Simulation summary

Ti2AlN MAX phase
functional: DFT (r2SCAN)
formation energy from the elements: -1.29 eV atom⁻¹

AlB2-type magnesium diboride
functional: r2SCAN0
formation energy from the elements: -0.15 eV atom⁻¹
experiment: formation enthalpy = -51.5 kJ/mol (calorimetry)